β-quartz SiO<sub>2</sub>, +3% uniaxial strain along [1-100]; DFT (PBE); theoretical minimum direct band gap 6.242 eV; vs experiment: unstrained SiO2 (P42/mnm): optical gap = 8.75 eV (single crystal, 290 K, optical absorption threshold)
beta-Ge3N4 (P63/m), +3% biaxial strain in the (0001) plane, other dimensions held; DFT (PBE); theoretical minimum direct band gap 1.374 eV
tetragonal ordered Ti<sub>0.5</sub>Zr<sub>0.5</sub>C (P4/mmm), on the lattice of TiTaC2; SevenNet-0 (machine-learned potential); elastic tensor component C<sub>44</sub> 109.4 GPa; Poisson's ratio ν<sub>H</sub> in the Hill approximation 0.258; polycrystalline longitudinal sound velocity 9.278 km s⁻¹; shear sound speed (polycrystalline) 5.298 km s⁻¹; θ<sub>D</sub> from the mean sound velocity 793.9 K
trigonal Ag1 Cr1 Te2 (P-3m1); vdW-DF-cx; density of states within about 0.2 eV of the Fermi energy 0.290 states/eV per atom; mean Fermi velocity ⟨v<sub>F</sub>⟩ 4.107 10⁵ m/s; electron spin polarization in an energy window around E<sub>F</sub> 62.43 %; largest atomic spin magnetic moment 3.129 μ_B
NbP (I41md), +1.5% uniaxial strain along [001]; DFT (PBEsol); volume per atom 15.8 Å3/atom
Ge2TiZrO6 (P4/mmm); SevenNet-l3i5 (machine-learned potential) (remark: without LO-TO splitting); top zone-centre optical mode 882 cm⁻¹
tetragonal Ni1 Ti1 (P4/nmm), +3% biaxial strain in the (001) plane; DFT (LDA); electronic DOS g(E<sub>F</sub>) 1.296 states/eV per atom; mean Fermi velocity ⟨v<sub>F</sub>⟩ 2.150 10⁵ m/s; strain energy 17.68 meV per atom; mean in-plane stress σ<sub>∥</sub> (positive = tensile) 7.085 GPa
tetragonal Na2 O5 Si2 (P4/mmm); SevenNet-l3i5 (machine-learned potential) (remark: without LO-TO splitting); top zone-centre optical mode 936 cm⁻¹
trigonal Hg1 Mg1 O3 Zn1 (P3m1); DFT (PBEsol); ρ<sub>calc</sub> 7.009 g/cm3; average distance from each atom to its closest neighbor 1.996 angstrom; lattice parameter a 3.301 angstrom; c-axis lattice parameter 8.493 angstrom; average nearest-neighbor distance at the 4-coordinate Hg site 2.235 angstrom
tetragonal Co2 Fe1 Ni3 (P4mm); DFT (LDA); density of states within about 0.2 eV of the Fermi energy 1.184 states/eV per atom; electron spin polarization in an energy window around E<sub>F</sub> -60.11 %; largest atomic spin magnetic moment 2.311 μ_B
tetragonal ordered ZnSe<sub>0.5</sub>S<sub>0.5</sub> (P-4m2), +2% biaxial strain in the (001) plane, other dimensions held; DFT (PBE); theoretical minimum direct band gap 1.520 eV
SnSiGeO6 (P1), -3% biaxial strain in the (001) plane; DFT (r2SCAN); strain energy 5.143 meV per atom; mean in-plane stress σ<sub>∥</sub> (positive = tensile) -2.013 GPa
3C-SiC (F-43m); PW91; theoretical minimum direct band gap 4.580 eV; vs experiment: smallest direct gap = 5.8 eV (3C, X5v-X1c critical point transition, assigned with band calculation, reflectivity)
orthorhombic Ba3 O9 Pb1 Ti2 (Cmmm); DFT (LDA); theoretical minimum direct band gap 1.789 eV
tetragonal ordered Sc<sub>0.6</sub>Ga<sub>0.4</sub>N (I4/mmm), on the lattice of Sc3Al2N5; DFT (PBEsol); average distance from each atom to its closest neighbor 2.133 angstrom; average nearest-neighbor distance at the 6-coordinate Ga site 2.163 angstrom
trigonal Al2 C1 Ge1 Mg1 (P3m1), at 4.5 GPa; PET-OMat-S (machine-learned potential); volume per atom 14.9 Å3/atom
monoclinic O6 Pb2 Sn1 Zr1 (Cm), +1.2% biaxial strain in the (001) plane; SevenNet-0+D3(BJ) (machine-learned potential); strain energy 2.858 meV per atom; mean in-plane stress σ<sub>∥</sub> (positive = tensile) 2.631 GPa
trigonal Co2 Na8 O9 Tl6 (P-3); PBE+U; magnetic moment per atom 0.24 μB/atom
cuprite Cu<sub>2</sub>O, at 4 GPa; PBE+U; volume per atom 13.4 Å3/atom; vs experiment: Cu2O (Pn-3m) at ambient pressure: volume = 12.97 Å³/atom (diffraction)
hexagonal Nb1 S2 (P6<sub>3</sub>/mmc), at 8 GPa; DFT (PBEsol); density of states within about 0.2 eV of the Fermi energy 0.831 states/eV per atom
Y2InGa3N6 (P31m), -3% biaxial strain in the (0001) plane; HSE06@PBE; theoretical band gap 2.13 eV
hexagonal Pt2 Si3 (P6<sub>3</sub>/mmc); DFT (LDA) (remark: doubtful: it includes the strain energy of another functional's geometry); E<sub>f</sub> -0.58 eV/atom
hexagonal Mo1 N3 Ta2 (P-6); PW91; theoretical band gap 0.00 eV
Ge2SbGaTe5 (P3m1), +1% biaxial strain in the (0001) plane; rev-vdW-DF2; (0001) out-of-plane strain -1.194 %
trigonal ordered Sn<sub>0.25</sub>Si<sub>0.75</sub>C (P3m1), +3% biaxial strain in the (0001) plane; PET-OMAD-S (machine-learned potential); strain energy 28.60 meV per atom; mean in-plane stress σ<sub>∥</sub> (positive = tensile) 12.24 GPa
h-BN (P6<sub>3</sub>/mmc), -2.4% uniaxial strain along [1-100], other dimensions held; HSE06@PBE; theoretical band gap 4.88 eV; vs experiment: unstrained BN (P63/mmc): optical gap = 5.96 eV (luminescence excitation)
YScAl2O6 (P-3m1), +1% biaxial strain in the (10-10) plane; DFT (PBE); hole eff. mass (directional harmonic avg.) 1.224 m0; strain energy 1.871 meV per atom; mean in-plane stress σ<sub>∥</sub> (positive = tensile) 2.844 GPa
LaLuO3 (P3m1); WC (remark: doubtful: it includes the strain energy of another functional's geometry); E<sub>f</sub> -3.56 eV/atom
tetragonal ordered Sn<sub>0.2</sub>Si<sub>0.8</sub>C (I-4m2), at 15 GPa; HSEsol; theoretical band gap 1.89 eV
D022 TiAl<sub>3</sub> (I4/mmm); PW91; density of states within about 0.2 eV of the Fermi energy 0.447 states/eV per atom; mean Fermi velocity ⟨v<sub>F</sub>⟩ 4.547 10⁵ m/s
tetragonal Ba2 Nb1 O6 Zr1 (P4/mmm), +2% uniaxial strain along [100], other dimensions held; DFT (PBE); density of states within about 0.2 eV of the Fermi energy 0.238 states/eV per atom; strain energy 4.981 meV per atom; σ<sub>uniaxial</sub> (tensile > 0) 5.265 GPa
BiSb3STe2Se3 (Cm); HSE03; theoretical band gap 0.43 eV